Simulation summary

At the PBEsol level, NbCu7 [Fm-3m] (ε_biax = +0.8% in the (001) plane) (remark: doubtful: a missing or small moment may come from starting with too little spin, or none) shows a density of states within about 0.2 eV of the Fermi level of 1.016 states/eV per atom and a largest spin moment on one atom of 0.000 μB.
According to r2SCAN, Ba3SiO [Imma] has a calculated band gap of 0.23 eV. As measured, Ba3SiO (orthorhombic inverse perovskite, Pnma) has a band gap of 0.62 eV (ceramic, 300 K, diffuse reflectance).
According to SevenNet-0 (machine-learned potential), sperrylite (PtAs2) has a volume of 18.5 Å³ per atom. Experimentally, it has a volume of 17.71 Å³/atom (diffraction).
According to r2SCAN, NaAlS2 [P-3m1] has a lowest optical phonon at the zone centre (negative if imaginary) of 138.6 cm⁻¹.
According to r²SCANh, NaAgIn2Se4 [Ama2] (remark: doubtful: it includes the strain energy of another functional's geometry) has an energy relative to the I-4 order of 73.44 meV/atom.
According to LDA (VWN), SrAuAs [P-6m2] has a density of states within about 0.2 eV of the Fermi level of 0.243 states/eV per atom and a mean Fermi velocity of 3.728 10⁵ m/s.
At the optPBE-vdW level, PtRuF6 [P312] shows a net magnetic moment of 0.00 μB per atom.
According to r2SCAN, alpha-AgSbS2 [C2/c] (+2.4% biaxial strain in the (100) plane, other dimensions held) has a mean distance to the nearest neighbour of 2.459 Å, a shortest distance from S to its first shell of neighbours of 2.400 Å and a longest distance from S to its first shell of neighbours of 2.652 Å.
According to r2SCAN, La2Fe2O3S2 [I4/mmm] ((101)-layered antiferromagnetic order) has a calculated smallest direct gap of 0.948 eV.
At the HSE06 level, MnS2 [P63mc] (-3.6% biaxial strain in the (0001) plane) shows a net magnetic moment of 1.00 μB per atom.
At the r2SCAN level, Sn2Si2CGe3 [Cmm2] shows a longest distance from Sn to its first shell of neighbours of 2.592 Å.
At the MACE-MPA-0 (machine-learned potential) level, Nb5B6 [Cmmm] (ε_biax = -1% in the (001) plane) shows a volume of 10.8 Å³ per atom.